Calculated properties

| Compound | Symmetry | Case | Method | Remark | Result | expt. |
|---|---|---|---|---|---|---|
| cubic strontium zirconium trioxide | Pm3̄m, no. 221 | - | GGA-PBE | - | mean atomic volume 14.5 Å3/atom | SrZrO3 (Pnma): volume = 13.79 Å³/atom (diffraction) |
| HfIr₃Co₃As₄ | Amm2, no. 38 | - | WC | doubtful: it includes the strain energy of another functional's geometry | heat of formation -0.27 eV/atom | - |
| LiIn | Pm3̄m, no. 221 | (110) face, 4.7 Å film | r2SCAN+D4 | doubtful: it includes the strain energy of another functional's geometry | surface energy γ 0.51 J/m^2 | - |
| PbZnS2 | Cm | (010) surface, 3.7 Å film | DFT-LDA | - | calculated electronic band gap 2.44 eV | - |